DFT results

Within DFT (r2SCAN), TaNiGa (space group P-62m) is found to have a density of electronic states g(E) within roughly 0.2 eV on either side of the Fermi level of 0.413 states/eV per atom. Within DFT-PBEsol, ordered TiV2Mo0.5W0.5Si2 (space group Cm) is found to have a bulk modulus K of 191 GPa. Within DFT-PBEsol, the (11-20) surface of Y2AuCuSi2 (space group P-6m2) (8.3 Å film) (remark: doubtful) is found to have a density of electronic states g(E) within roughly 0.2 eV on either side of the Fermi level of 0.387 states/eV per atom. a Zr6PdTe2(10-10) slab (space group P-62m) (6.7 Å film) was studied in r2SCAN+SOC, where its WF equals 3.67 eV. a TaIr(001) slab (space group Pmma) (9.6 Å film) was studied in HSE12s, where its density of electronic states g(E) within roughly 0.4 eV on either side of the Fermi level equals 0.642 states/eV per atom. A slab cut parallel to the (11-20) plane of NbRuCo (about 8 Å thick, with Ni for the outermost Co) was studied in DFT (r2SCAN), where its density of electronic states g(E) within roughly 0.2 eV on either side of the Fermi level equals 0.823 states/eV per atom. Within r2SCAN-L, the V_As⁰ defect in MgRuAs (space group Pnma) (24-atom cell, from the pure elements) (remark: doubtful: it includes the strain energy of another functional's geometry) is found to have a formation energy E_f of 2.41 eV. In substituting for Sn in Fe3SnC (space group Pm-3m) (1 in 8) was studied in HISS, where its spin polarization around the Fermi energy equals -22.64 % and its largest atomic spin magnetic moment equals 2.079 μ_B. The V_Mg⁰ defect (next to 12 Cu, 1 In and 3 Mg) in Mg3Cu8In (space group Cm) (36-atom cell) was studied in DFT-PBEsol, where its mean outward NN displacement Δr around the defect equals -0.032 Å and its maximum atomic displacement in the host lattice equals 0.280 Å. a Ba2Cu2HfS5(010) slab (space group C2/m) (3.9 Å film) was studied in HISS, where its calculated electronic band gap equals 3.28 eV. A neutral Te vacancy (site 3 of 4) in Pb6SSeTe4 (space group P1) (36-atom cell, from the pure elements) was studied in DFT (LDA) (remark: doubtful: it includes the strain energy of another functional's geometry), where its formation energy E_f equals 2.18 eV. a PtNi3(10-10) slab (space group R-3m) (6.8 Å film) was studied in HISS, where its calculated electronic band gap equals 0.00 eV. The Ga_Ti defect in MgTiF6 (space group R-3) (1 in 4) was studied in DFT (r2SCAN), where its substitutional energy equals 8.09 eV. Within HSEsol, a Ba3Mg2As4(010) slab (space group C2/m) (4.5 Å film) is found to have an ionization potential of 2.94 eV. In the lab, WO3 (P6/mmm) shows a band gap of 2.81 eV (nanostructure, UV-vis diffuse reflectance). hexagonal WO3 (space group P6/mmm) was studied in LAK, where its calculated electronic band gap equals 1.17 eV. a RuInO4(001) slab (space group P2/c) (7.8 Å film) was studied in hybrid DFT (HSE06) (remark: not the ground state), where its calculated electronic band gap equals 1.75 eV.